First-principles data

With DFT-LDA, we obtain for tetragonal Co5Al4Si (P4/mmm) (remark: doubtful) a volume of 11 Å³ per atom.
Calculations on monoclinic Sn3GeTe4 (P2/c) with DFT (PBEsol) yield a volume of 30 Å³ per atom.
With r2SCAN+D3(BJ), we obtain for rhombohedral NbMoSe4 (R3m) (at a pressure of 2 GPa) a volume of 20 Å³ per atom.
Calculations on tetragonal Sr2TaNbN2O4 (P4cc) with MACE-MPA-0 (machine-learned potential) yield a volume of 14 Å³ per atom.
With PET-OMat-S+D3(BJ) (machine-learned potential), we obtain for orthorhombic B3N2P (Fmm2) a volume of 11 Å³ per atom.
Calculations on trigonal Ta2Ti3C2N3 (P3m1) with DFT (r2SCAN) yield a volume of 11 Å³ per atom.
With DFT (PBEsol), we obtain for monoclinic Ge2Sb2Se5 (Cm) (uniaxial strain ∥ [100]: +0.5%) a volume of 25 Å³ per atom.
Calculations on monoclinic ZrTi3Si3Ge (Pm) with DFT (PBEsol) yield a volume of 16 Å³ per atom.
Calculations on orthorhombic PbSnCdTe3 (Imm2) with DFT (PBEsol) yield a volume of 30 Å³ per atom.
Calculations on BiZnPTe (R-3m) (+1% biaxial strain in the (0001) plane) with PET-OMat-S+D3(BJ) (machine-learned potential) yield a volume of 25 Å³ per atom.
Calculations on orthorhombic In3B2SbAs4 (Imm2) (uniaxial strain ∥ [100]: -1.2%) with DFT (PBEsol) yield a volume of 23 Å³ per atom.
Experiment gives C2H7N3O2 (P-1) at ambient pressure a volume of 7.98 Å³/atom (293 K, diffraction). Calculations on triclinic C2H7N3O2 (P-1) (at a pressure of 2 GPa) with r2SCAN+D4 yield a volume of 7 Å³ per atom.